Crystal; Symmetry; System; Theory; Remark; Cell volume per atom [Å3/atom]; experimental value
SrZnO2 (strontium zinc oxide); R-3m; biaxial ε∥ = +2.4%, (0001) plane; PBEsol; -; 19; unstrained SrZnO2 (Pnma): volume = 13.90 Å³/atom (diffraction)
In2AlP2As; Cm; under 2 GPa pressure; r2SCAN; -; 24; -
Nb-Ir-Ni compound Nb3IrNi2; P4/mmm; -; SevenNet-l3i5 (machine-learned potential); doubtful: it relaxed to a cell whose proportions differ from the given one's by over 8%; 15; -
Ga2Al2N3As; Pm; -; OFR2; -; 13; -